According to rev-vdW-DF2, alpha-SnSe (Pnma) (+1.2% biaxial strain in the (100) plane) has a volume of 27.9 Å³ per atom. When unstrained SnSe (Fm-3m) is measured, the volume is 27.27 Å³/atom (diffraction). According to GFN1-xTB (tight binding), SiGe (P21/m) (-1.2% biaxial strain in the (001) plane) (remark: doubtful: the gap is so narrow that the bands may be inverted) has a hole mass (harmonic mean over directions) of 0.192 m_e. At the PBE level, trigonal Cu₅Zn (P-3m1) (under biaxial strain of +1.2% in the (11-20) plane) shows a density of states within about 0.2 eV of the Fermi level of 0.286 states/eV per atom. According to r2SCAN, tetragonal PbCaHf₂O₆ (P4/mmm) has a density of 8.400 g/cm³, a mean distance to the nearest neighbour of 2.212 Å, a lattice constant a of 4.105 Å and a mean distance from the Hf site to its 6 nearest neighbours of 2.053 Å. At the PET-MAD-S 1.6 (machine-learned potential) level, tetragonal In₂GaP₃ (I-4m2) (under biaxial strain of -1% in the (110) plane) shows a lowest optical phonon at the zone centre (negative if imaginary) of 66.42 cm⁻¹. According to PBEsol, orthorhombic PdNiGe₂ (Pmn2₁) (remark: doubtful: it includes the strain energy of another functional's geometry) has a formation energy of -0.39 eV per atom. According to rev-vdW-DF2, Ta2Mo2SeTe7 (P3m1) has a density of 8.274 g/cm³, a mean distance to the nearest neighbour of 2.735 Å, a lattice constant a of 3.575 Å, a lattice constant c of 27.67 Å and a mean distance from the Ta site to its 6 nearest neighbours of 2.748 Å. At the SCAN level, hexagonal Y₂SSe₂ (P-6m2) (under biaxial strain of +2% in the (0001) plane) shows an energy relative to the unstrained cell of 11.97 meV/atom and a mean in-plane stress, positive in tension of 3.104 GPa. According to PW91, tetragonal GeSb₂Se₄ (I-4m2) (remark: doubtful: it includes the strain energy of another functional's geometry) has a formation energy of -0.14 eV per atom. According to PBE, tetragonal ordered Rb₁.₅K₁.₅CuO (P-4m2) has a density of 2.659 g/cm³, a mean distance to the nearest neighbour of 2.954 Å, a lattice constant a of 5.505 Å, a lattice constant c of 10.98 Å and a mean distance from the Cu site to its 12 nearest neighbours of 3.889 Å. According to MEAM (force field), tetragonal NiCu₂ (I4/mmm) (+1.6% biaxial strain in (001), no Poisson relaxation) has a lowest optical phonon at the zone centre (negative if imaginary) of 134.7 cm⁻¹. According to LDA, tetragonal CsKMgSe₂ (P-4m2) has a bulk modulus of 28 GPa.